Computed values

r2SCAN gives Sc2Pt2Zn3 (C2/m) a mean atomic volume of 16.9 Å^3/atom. r2SCAN+U+rVV10 gives Fe2TcCl8 (C2/m) a mean atomic volume of 25.1 Å^3/atom. r2SCAN predicts that Sr2TaN3 (Cmcm) has a mean atomic volume of 16.1 Å^3/atom. As measured, Sr2TaN3 (C2/c) has a volume of 17.68 Å³/atom (diffraction). r2SCAN+U predicts that Fe2OF3 (Cmcm) has a mean atomic volume of 11.6 Å^3/atom.